Q: What does PBE give for Hf3ZrSe8 [P-42m]?
A: The lowest optical-branch frequency at the BZ center (negative for an imaginary mode) is -28.72 cm-1.

Task: estimate the PET-OMat-S (machine-learned potential) result for LiAlS2 [R-3m].
Answer: Voigt–Reuss–Hill shear modulus 44.40 GPa, isotropic Young's modulus in the Voigt–Reuss–Hill (VRH) scheme 108.3 GPa, elastic stiffness constant C11 158.0 GPa, elastic stiffness constant C12 38.21 GPa, elastic stiffness constant C13 20.93 GPa and elastic stiffness constant C33 115.2 GPa

Q: What does PBEsol give for Mg4SnSiO8 [F-43m, #216] (-1.6% biaxial strain parallel to (001))?
A: The electron effective mass is 0.33 m0.

Task: estimate the PBE+D3(BJ) result for β-GaN.
Answer: mean atomic volume 12.0 Å³ per atom
Experiment gives GaN (P63mc) a volume of 11.52 Å³/atom (diffraction).

Task: estimate the PBE0@PBE result for hexagonal perovskite CsMgCl3 (-0.5% biaxial strain parallel to (0001)).
Answer: calculated minimum direct band gap 7.236 eV
As measured, unstrained CsMgCl3 (P63/mmc) has a band gap of 8.5 eV.

Q: What does SCAN give for InAu2Sb3 [Imm2, #44]?
A: The calculated bandgap is 0.00 eV.

Task: estimate the PET-OMat-S (machine-learned potential) result for CaS3 [Pmm2, #25].
Answer: lowest optical-branch frequency at the BZ center (negative for an imaginary mode) -57.73 cm-1

Q: What does PBEsol+D3(BJ) give for BiAlO3 [R3m, #160] (P = 5 GPa)?
A: The calculated minimum direct band gap is 2.692 eV.

Task: estimate the r2SCAN result for Ag2Cu3 [R-3m, #166] (+3.38% [1-100]/[0001] shear strain).
Answer: electronic density of states near the Fermi level (within about 0.2 eV) 0.272 states/eV per atom, elastic strain energy 1.617 meV atom⁻¹ and shear stress σs 1.014 GPa

Task: estimate the HSE06@PBE result for W3SeO12 [Pmm2].
Answer: calculated minimum direct band gap 2.512 eV

Task: estimate the BLYP result for TiSiC2 [R3m, #160].
Answer: mean atomic volume 12.2 Å³ per atom

Task: estimate the PET-MAD-S 1.6 (machine-learned potential) result for CrB-type NiB.
Answer: mean atomic volume 7.9 Å³ per atom
Measurements on it find a volume of 8.02 Å³/atom (diffraction).

Q: What does PET-OMat-S (machine-learned potential) give for Sr2CdWO6 [Pmmn, #59]?
A: The mean atomic volume is 14.7 Å³ per atom.

Q: What does PBEsol give for a sheet of InS (+0.75% uniaxial strain in its plane, at right angles to a shortest lattice vector)?
A: The elastic strain energy is 0.172 meV atom⁻¹ and the uniaxial stress as force per unit width (positive for tension) is 0.432 N/m.

Q: What does SCAN give for a 2D form of GeBi2Te4?
A: The E_vac − E_VBM is 5.24 eV.

Task: estimate the PET-OMat-S (machine-learned potential) result for cubic PbTiO3 (P = 12 GPa) (remark: without LO-TO splitting).
Answer: top zone-centre optical mode 528 cm-1
Experimentally, PbTiO3 (tetragonal perovskite, P4mm) at ambient pressure has a highest zone-centre phonon of 626.8 cm⁻¹ (ceramic, 300 K, unpolarised Raman).

Task: estimate the MACE-MPA-0 (machine-learned potential) result for rutile VO2 [P42/mnm].
Answer: elastic stiffness constant C44 84.99 GPa and isotropic Poisson ratio (VRH) 0.321

Task: estimate the PET-OMat-S (machine-learned potential) result for HfNb2N3 [P2/m, #10].
Answer: Voigt–Reuss–Hill shear modulus 96.42 GPa, isotropic Young's modulus in the Voigt–Reuss–Hill (VRH) scheme 258.2 GPa, isotropic Poisson ratio (VRH) 0.339, longitudinal wave speed cL in a polycrystal 6.295 km s⁻¹, vt (polycrystal) 3.109 km s⁻¹ and ΘD (elastic) 463.4 K

Q: What does PBE+D3(BJ) give for MoPtS4 [P-6m2, #187]?
A: The enthalpy of formation is -0.39 eV/atom.

Q: What does r2SCAN+SOC give for HfNbTi2Si4 [Pmmm]?
A: The electronic density of states near the Fermi level (within about 0.2 eV) is 0.527 states/eV per atom.

Q: What does HSE06 give for ScGaAl2N4 [P-42m, #111]?
A: The calculated minimum direct band gap is 4.726 eV.

Task: estimate the PBEsol result for Au5CuSn6 [P-3m1, #164] (+0.8% biaxial strain parallel to (0001)).
Answer: electronic density of states near the Fermi level (within about 0.4 eV) 0.338 states/eV per atom, elastic strain energy 1.478 meV atom⁻¹ and half-trace of the in-plane stress tensor (compression negative) 1.303 GPa

Q: What does HSE06+D4 give for gamma-InSe?
A: The calculated minimum direct band gap is 1.014 eV.
Experiment gives it a smallest direct gap of 1.35 eV (rhombohedral).

Task: estimate the PBE result for a sheet of HfTiS4.
Answer: calculated minimum direct band gap 0.490 eV